First-principles data

Within EAM (force field), trigonal PtCuAl<sub>3</sub> [#156] (remark: doubtful: it relaxed to a cell whose proportions differ from the given one's by over 8%) is found to have a bulk modulus of 87 GPa. rock salt scandium(III) nitride was studied in PET-OMAD-S (machine-learned potential), where its bulk modulus equals 192 GPa. In experiments on it, the bulk modulus is 221 GPa (powder, synchrotron XRD in a diamond anvil cell to 53.9 GPa). Within GGA-PBEsol, Y4MgZnS8 [F-43m] is found to have a bulk modulus of 69 GPa. PtNi3Al4 [Cmmm] was studied in GGA-PBEsol, where its bulk modulus equals 180 GPa. Within MEAM (force field), monoclinic MnFe<sub>5</sub> [#10] is found to have a bulk modulus of 164 GPa. Within GGA-PBEsol, monoclinic Mg<sub>2</sub>ZnHgSeTe<sub>3</sub> [#6] is found to have a bulk modulus of 42 GPa. Within GGA-PBEsol, Mg3Zn3Te5Se [P31m] is found to have a bulk modulus of 43 GPa. Within GGA-PBE, cubic Al<sub>4</sub>Sb<sub>3</sub>As [#215] is found to have a bulk modulus of 53 GPa. monoclinic Pd<sub>2</sub>GeSi [#6] was studied in PET-OMat-S (machine-learned potential), where its bulk modulus equals 133 GPa. Mg2Zn2Te3Se [R3m] was studied in GGA-PBEsol, where its bulk modulus equals 44 GPa. Ge2CO2 [I-4m2] was studied in PBE+D3(BJ), where its bulk modulus equals 66 GPa. trigonal Na<sub>3</sub>S<sub>2</sub>O [#143] was studied in MACE-MPA-0+D3(BJ) (machine-learned potential) (remark: doubtful: the cell is unstable against strain in DFT), where its bulk modulus equals 40 GPa. Within GGA-PBEsol, Nb5V2 [C2/m] is found to have a bulk modulus of 182 GPa. Within PET-OMat-S (machine-learned potential), cubic Ga<sub>4</sub>Sb<sub>3</sub>As [#215] is found to have a bulk modulus of 47 GPa. orthorhombic MgCd<sub>3</sub>HgTe<sub>5</sub> [#44] was studied in MACE-MPA-0 (machine-learned potential), where its bulk modulus equals 34 GPa. Within PET-MAD-S 1.6 (machine-learned potential), orthorhombic CdMg<sub>3</sub>SeTe<sub>3</sub> [#25] is found to have a bulk modulus of 38 GPa. Within PET-MAD-S 1.6+D3(BJ) (machine-learned potential), As2SeS2 [Cm] is found to have a bulk modulus of 23 GPa. monoclinic HfZrGe<sub>2</sub>O<sub>8</sub> [#3] was studied in GGA-PBEsol, where its bulk modulus equals 180 GPa. Within MACE-MPA-0 (machine-learned potential), LiMgPdSn-type RuFeCoSi is found to have a bulk modulus of 241 GPa. Sn7Ge [P-43m] was studied in GFN1-xTB (tight binding), where its bulk modulus equals 61 GPa. Within PET-OMAD-S (machine-learned potential), rhombohedral Zn<sub>3</sub>CdTeSe<sub>3</sub> [#160] is found to have a bulk modulus of 56 GPa. Within GGA-PBEsol, monoclinic LuScTi<sub>2</sub>O<sub>7</sub> [#5] is found to have a bulk modulus of 136 GPa. Within r²SCAN, tetragonal CsYCdN<sub>2</sub> [#115] is found to have a bulk modulus of 43 GPa. tetragonal NaScPd<sub>2</sub> [#123] was studied in GGA-PBE, where its bulk modulus equals 50 GPa.